{"formula": "PbSnSSe", "sg": "Amm2, no. 38", "case": "+1.6% uniaxial deformation along [100]", "xc": "vdW-DF-C09", "average volume per atom [Å3/atom]": 26}
{"formula": "HfTiC2", "sg": "P4/mmm, no. 123", "xc": "PET-MAD-S 1.6 (machine-learned potential)", "average volume per atom [Å3/atom]": 11}
{"formula": "anti-K2NiF4-type Sr4P2O", "case": "+4.5% isotropic strain within the (001) plane", "xc": "PET-OMAD-S (machine-learned potential)", "average volume per atom [Å3/atom]": 27}
{"formula": "TlPbI3", "sg": "Pm-3m", "xc": "r2SCAN", "average volume per atom [Å3/atom]": 50, "lab value": "TlPbI3 (Cmcm): volume 40.81 Å³/atom (diffraction)"}
{"formula": "HfZr2SnO8", "sg": "Pmm2, no. 25", "xc": "PET-OMat-S (machine-learned potential)", "average volume per atom [Å3/atom]": 12}
{"formula": "hexagonal vanadium diboride", "case": "-0.8% uniaxial deformation along [1-100]", "xc": "PBE", "average volume per atom [Å3/atom]": 8, "lab value": "unstrained VB2 (P6/mmm): volume 7.82 Å³/atom (diffraction)"}
{"formula": "In6P4SbAs", "sg": "Cm, no. 8", "xc": "PBEsol", "average volume per atom [Å3/atom]": 27}
{"formula": "BaSbCl", "sg": "Cc", "case": "+1% uniaxial strain along [010]", "xc": "PBEsol", "average volume per atom [Å3/atom]": 36}
{"formula": "zincblende zinc(II) selenide", "sg": "F-43m, no. 216", "xc": "PBEsol", "average volume per atom [Å3/atom]": 22, "lab value": "volume 22.55 Å³/atom (diffraction)"}
{"formula": "V3Sb7", "sg": "Im-3m, no. 229", "xc": "PBEsol", "average volume per atom [Å3/atom]": 21}
{"formula": "Sn3SiO8", "sg": "C2/m, no. 12", "case": "-1% isotropic strain within the (001) plane", "xc": "PET-OMAD-S (machine-learned potential)", "average volume per atom [Å3/atom]": 11}
{"formula": "Ni3Cu3Sn2", "sg": "Pm, no. 6", "case": "-1% uniaxial deformation along [001]", "xc": "PBE", "average volume per atom [Å3/atom]": 14}
{"formula": "NiAs-type MoN", "sg": "P63/mmc", "case": "+0.5% biaxial strain in the (0001) plane", "xc": "SevenNet-l3i5 (machine-learned potential)", "average volume per atom [Å3/atom]": 10, "lab value": "unstrained MoN (P63mc): volume 10.01 Å³/atom (diffraction)"}
{"formula": "tantalum(V) oxide", "sg": "Cm, no. 8", "xc": "MACE-MPA-0 (machine-learned potential)", "average volume per atom [Å3/atom]": 13, "lab value": "Ta2O5 (Pmmm): volume 12.73 Å³/atom (diffraction)"}
{"formula": "tetragonal tin monophosphide", "xc": "WC", "average volume per atom [Å3/atom]": 22}
{"formula": "InGaPSb", "sg": "Pm, no. 6", "case": "+1.5% isotropic strain within the (001) plane", "xc": "PBE", "average volume per atom [Å3/atom]": 29}